First-principles data

1. ordered Ge1.5Si1.5N4 (space group Pm), substitutional Se impurity at the N site (site 6 of 8), 1 in 16: RPBE+D3 total spin magnetic moment of the cell 0.981 μ_B, maximum spin magnetic moment on a single atom 0.259 μ_B
2. GeSe, two-dimensional crystal: LDA E_vac − E_VBM 4.4 eV
3. tin lead silicide Sn2PbSi (space group P21/m), substitutional Ga impurity at the Pb site, 1 in 8: r²SCAN substitution energy -0.4 eV
4. FeMnP2Te6 (space group R3): rVV10 (remark: doubtful) volume 26 Å^3/atom
5. α-SnO (space group P4/nmm), two-dimensional crystal, 5 layers: PBE+D3(BJ) E_vac − E_VBM 4.2 eV; vs experiment: SnO (P4/nmm): ionisation energy 4.65 eV (film, p-type, measured in air, photoelectron spectroscopy in air)
6. vanadium molybdenum oxide VMoO5 (space group P4/n): r2SCAN+D3(BJ) formation energy from the elements -2.3 eV atom⁻¹
7. Zn-Al compound Zn2Al3 (space group Immm): PBE+D3 formation energy from the elements 0.0 eV atom⁻¹
8. CsTlClBr (space group P4mm), (110) surface, 6.9 Å film: GGA-PBE mean distance to the closest neighbouring atom 3.096 Å, height difference between the highest and lowest nuclei in the film 3.570 Å, shortest nearest-neighbor distance 2.920 Å
9. gallium aluminum antimonide Ga2AlSb3 (space group I-4m2), (100) facet, 4.4 Å film: GGA-PBE calculated lowest direct bandgap 1.020 eV
10. Bi6Sb2SeSTe10 (space group P1): PBE+D3(BJ) volume 32 Å^3/atom
11. hafnium oxide HfO2 (space group Pca21), (100) facet, 7.9 Å film: HSE03 conduction band minimum below the vacuum level 2.7 eV; vs experiment: HfO2 (phase not stated): electron affinity 2.7 eV
12. Mg3SeTe2 (space group P63mc), (10-10) surface, 11.7 Å film: GGA-PBE E_vac − E_VBM 5.7 eV
13. In3Se2S (space group Cm), two-dimensional crystal, 2 layers: LDA conduction band minimum below the vacuum level 4.8 eV
14. BiSbTe2Se, two-dimensional crystal: LDA (remark: doubtful) E_vac − E_VBM 5.5 eV
15. GeSb2Te4 (space group R-3m): GGA-PBEsol density of states within about 0.4 eV of the Fermi energy 0.435 states/eV per atom
16. ordered W0.5Mo0.5N (space group P3m1): GGA-PBE (remark: doubtful: it includes the strain energy of another functional's geometry) formation energy from the elements -0.1 eV atom⁻¹
17. TaSi2C2Sn (space group P3m1): PET-OMat-S (machine-learned potential) formation energy from the elements 0.2 eV atom⁻¹
18. L12 Fe3Al(111) slab, 6.2 Å film: r2SCAN+rVV10 (remark: doubtful) degree of spin polarisation around EF -57.55 %
19. Ni-Ag compound NiAg3 (space group Pm-3m), (111) facet, 9.0 Å film: WC (remark: doubtful) density of states within about 0.2 eV of the Fermi energy 0.536 states/eV per atom
20. tetragonal TiPbO3 (space group P4mm), neutral O vacancy (1-fold site), 30-atom cell, from the pure elements: GGA-PBE (remark: doubtful: it includes the strain energy of another functional's geometry) defect formation enthalpy ΔHf 4.8 eV
21. AgAl3 (space group P-6m2): PET-MAD-S 1.6 (machine-learned potential) volume 16 Å^3/atom
22. vanadium manganese carbide VMn7C2 (space group P4/mmm): LDA (remark: doubtful) ρ 7.532 g/cm3, mean distance to the closest neighbouring atom 1.989 Å, lattice constant a 5.183 Å, unit-cell edge length c 3.772 Å, average distance d_avg from C to the 6 nearest atoms 1.850 Å
23. Al4GaScIn2N8 (space group Cm): LDA volume 12 Å^3/atom
24. ordered InP0.5As0.5(110) slab (space group I-42d), 8.5 Å film: HSE06@PBE calculated lowest direct bandgap 1.650 eV
25. ScIn3O6 (space group R3), neutral In vacancy (site 1 of 3), 30-atom cell: GGA-PBE mean radial displacement of the defect's first coordination shell (positive outward) 0.250 Å, maximum displacement of a host atom from its unrelaxed position 0.319 Å
26. indium sulfide InS (space group C2/m), two-dimensional crystal, 3 layers: LDA conduction band minimum below the vacuum level 4.3 eV
27. ordered Cd0.5Hg0.5Te (space group R3m): PBEsol+D3(BJ) calculated energy gap between occupied and unoccupied states 0.000 eV
28. rock-salt ZrN(001) slab (space group Fm-3m), 13.8 Å film: LDA density of states within about 0.2 eV of the Fermi energy 0.296 states/eV per atom
29. LiZn (space group Pm-3m): GGA-PBEsol density of states within about 0.2 eV of the Fermi energy 0.301 states/eV per atom, average Fermi velocity 10.40 10⁵ m/s
30. AlGaNP (space group Pmm2), neutral P vacancy, 32-atom cell, from the pure elements: PET-OMat-S (machine-learned potential) defect formation enthalpy ΔHf 1.3 eV
31. NaBH4(001) slab (space group P42/nmc), 11.6 Å film: HSE06 conduction band minimum below the vacuum level 0.8 eV
32. tantalum telluride TaTe4 (space group P4/mcc): r²SCAN volume 30 Å^3/atom; vs experiment: TaTe4 (P4cc): volume 28.89 Å³/atom (diffraction)